Formula & Space group & Case & measured & Functional & Remark & Result \\
\hline
Mn4GaAlB4 & C2/m & - & - & WC & - & magnetic moment 0.16 μB/atom \\
SnHfSi$_{2}$O$_{8}$ & Pmmm, orthorhombic & - & - & DFT-PBE & - & density 6.327 g/cm³; mean distance to the nearest neighbour 1.900 Å; lattice constant a 2.974 Å; lattice constant b 6.459 Å; lattice constant c 6.576 Å; mean distance from the Hf site to its 6 nearest neighbours 2.023 Å \\
SnGePCl & - & ultrathin sheet, ε$_{biax}$ = +2.25% in plane & - & LAK & - & energy relative to the unstrained cell 4.268 meV/atom; mean in-plane stress, positive in tension 1.174 N/m \\
LiRhPtBi & F$\bar{4}$3m, cubic & - & - & DFT-PBE & - & density of states within about 0.2 eV of the Fermi level 0.897 states/eV per atom; mean Fermi velocity 2.853 10⁵ m/s \\
GeS2 & Pa-3 & on the lattice of SnS2 & - & PET-MAD-S 1.6 (machine-learned potential) & without LO-TO splitting & highest zone-center phonon 206 cm-1 \\
Co2Cu2Al & Imm2 & - & - & optB88-vdW & - & magnetic moment 0.49 μB/atom \\
Mg4GeHfO8 & P3m1 & - & - & DFT-PBE & - & formation energy -2.57 eV/atom \\
YLuO3 & P3m1 & +1.5% biaxial strain in the (0001) plane & - & CHGNet 0.3.0 (machine-learned potential) & - & energy relative to the unstrained cell 4.417 meV/atom; mean in-plane stress, positive in tension 3.430 GPa \\
rhombohedral BiFeO$_{3}$ & - & -3% [1$\bar{1}$00] uniaxial strain & - & DFT-PBEsol & - & computed band gap 0.82 eV \\
AlBN$_{2}$ & P$\bar{6}$m2, hexagonal & - & - & PBEsol+D3(BJ) & - & computed band gap 2.17 eV \\
GaAl$_{3}$As$_{3}$Sb & Imm2, orthorhombic & - & - & DFT-PBEsol & - & volume 24.4 Å³/atom \\
Ti$_{3}$C$_{2}$Si & P6$_{3}$/mmc, hexagonal & under biaxial strain of +1.6% in the (0001) plane & unstrained Ti3C2Si (P63/mmc): volume 11.89 Å³/atom (diffraction) & CHGNet 0.3.0 (machine-learned potential) & - & volume 12.3 Å³/atom \\